Ni3PtSi8 in Pm-3m by vdW-DF-cx -> heat of formation -0.35 eV/atom
Rh4GaAl3 in P4/mmm by MACE-MPA-0 (machine-learned potential) -> Hill-averaged shear modulus GH 94.07 GPa, VRH-averaged elastic modulus E 244.1 GPa, elastic tensor component C11 334.5 GPa, elastic tensor component C12 117.6 GPa, elastic tensor component C13 150.2 GPa, elastic tensor component C33 302.7 GPa
NbTiY2Ge2 in P-4m2 by PBEsol -> electronic density of states near the Fermi level (within about 0.2 eV) 0.941 states/eV per atom, maximum atom-resolved spin moment 0.000 μ_B
Al5PAs4 in I-4m2 by PET-OMAD-S (machine-learned potential) -> elastic tensor component C44 48.73 GPa, νH 0.276, Vickers hardness (empirical model) 5.596 GPa, vL (polycrystal) 5.885 km/s, polycrystalline transverse sound velocity 3.275 km/s, elastic Debye temperature θD 385.3 K
SnCdF6 in P312 by r2SCAN (remark: without LO-TO splitting) -> maximum zone-center phonon frequency (no LO-TO splitting) 599 cm^-1
AuCsS3 in C2/c by PET-OMat-S (machine-learned potential) -> volume 33.0 Å3/atom
AlTa2C MAX phase in P63/mmc, (11-20) biaxial strain, ε = -3% by HSE06 -> lowest Γ-point phonon frequency excluding acoustic modes (imaginary reported as negative) 72.31 cm^-1
WTa2Si6 in C222 by SevenNet-0 (machine-learned potential) (remark: without LO-TO splitting) -> maximum zone-center phonon frequency (no LO-TO splitting) 375 cm^-1
InBiS2 in P2/c by PET-OMat-S (machine-learned potential) -> lowest Γ-point phonon frequency excluding acoustic modes (imaginary reported as negative) 10.63 cm^-1
AlRhRu in Cmcm, in the RuCoAl lattice by PBEsol -> computed energy band gap 0.00 eV
LiO2Cl in C2/c by MACE-MPA-0 (machine-learned potential) -> bulk modulus 35 GPa
Al2CTe in P-4m2 by PET-OMAD-S (machine-learned potential) -> Hill-averaged shear modulus GH 46.67 GPa, VRH-averaged elastic modulus E 119.5 GPa, elastic tensor component C11 178.4 GPa, elastic tensor component C12 30.27 GPa, elastic tensor component C13 64.88 GPa, elastic tensor component C33 139.2 GPa
InSc2N3 in P-3m1, external pressure of 4 GPa by G0W0+BSE -> refractive index n at 589 nm with electron-hole interaction 3.114
Mg2AgZn2Hg in C2/m by PBEsol -> length of lattice vector a 9.203 Å, b-axis lattice constant 5.168 Å, c-axis length 5.506 Å, theoretical density 7.530 g/cm^3, avg. NN distance rNN 2.774 Å, conventional unit cell angle β 124.8 °
Mo2TaZr in Fm-3m by LDA -> volume 16.6 Å3/atom
RuNb2 in P4/mmm by PBEsol -> length of lattice vector a 3.185 Å, c-axis length 9.538 Å, theoretical density 9.845 g/cm^3, avg. NN distance rNN 2.745 Å, average distance between Nb and its 8 nearest neighbours 2.760 Å
Bi4Sr4Rb3K in I4mm, (001) biaxial strain, ε = +2.4% by r2SCAN -> computed energy band gap 1.00 eV
Co2SbAsS2 in P21, +1% [001] uniaxial strain by r2SCAN -> computed smallest direct gap 0.984 eV
ZnPb3Te4 in C2/m by r2SCAN -> heat of formation -0.40 eV/atom
VPt in P21/m by r2SCAN (remark: without LO-TO splitting) -> maximum zone-center phonon frequency (no LO-TO splitting) 256 cm^-1
Al2InBN4 in P-42m by HSE06 -> computed energy band gap 3.34 eV
CdIn2Se2Te2 in C2 by HSE06 -> volume 33.1 Å3/atom
HgMgSe2 in I-42d, -1% [001] uniaxial strain by LDA -> lowest Γ-point phonon frequency excluding acoustic modes (imaginary reported as negative) 19.08 cm^-1
MgYZn4 in Immm by HISS -> lowest Γ-point phonon frequency excluding acoustic modes (imaginary reported as negative) -62.16 cm^-1
Al2BaB2O7 in R32 by OFR2 -> computed smallest direct gap 2.563 eV [experiment: optical gap 6.19 eV]
GeSn2SiO8 in Cmm2 by r2SCAN -> theoretical density 6.285 g/cm^3, avg. NN distance rNN 1.870 Å, length of lattice vector a 6.393 Å, b-axis lattice constant 6.411 Å, c-axis length 6.010 Å, avg. NN distance at the Ge site (6 neighbors) 1.914 Å
In2ZnZr in P4/mmm by r²SCAN+SOC -> electronic density of states near the Fermi level (within about 0.4 eV) 0.265 states/eV per atom
CoMn2Ge in F-43m, (001) biaxial strain, ε = -3% by PBEsol+SOC (remark: doubtful) -> electronic density of states near the Fermi level (within about 0.2 eV) 0.812 states/eV per atom, maximum atom-resolved spin moment 3.099 μ_B, maximum absolute m_orb over all atomic sites 0.055 μ_B
AlMn3Cr2 in P4/mmm, external pressure of 10 GPa by MVS -> electronic density of states near the Fermi level (within about 0.2 eV) 0.676 states/eV per atom
VTaHf2S4Se4 in C2/m by r2SCAN (remark: doubtful: it includes the strain energy of another functional's geometry) -> E_mix (ref. HfTaS2Se2 and HfVS2Se2, both P2/m) -40.77 meV atom⁻¹
Pd3Pt in Cmmm by PBEsol -> electron-phonon coupling strength λ 0.357, electron mean free path at 300 K 6.775 nm
InLuY2Mg2 in P-3m1 by HSE06 -> volume 26.5 Å3/atom